Computed values

1. cubic ZnTe, (001) plane strained biaxially by +2.4%: BLYP+D3 cell volume per atom 30.0 Å^3/atom; vs experiment: unstrained ZnTe (F-43m): volume 28.22 Å³/atom (diffraction)
2. ordered Ti0.75Hf0.25Si [Pmmm]: GGA-PBE cell volume per atom 15.5 Å^3/atom
3. ZnSnO3 [P2/c], (001) plane strained biaxially by -1%: MACE-MPA-0+D3(BJ) (machine-learned potential) cell volume per atom 11.2 Å^3/atom
4. Hf2NbTiO8 [P-42m], +1.6% axial strain in the [001] direction: GGA-PBE cell volume per atom 10.9 Å^3/atom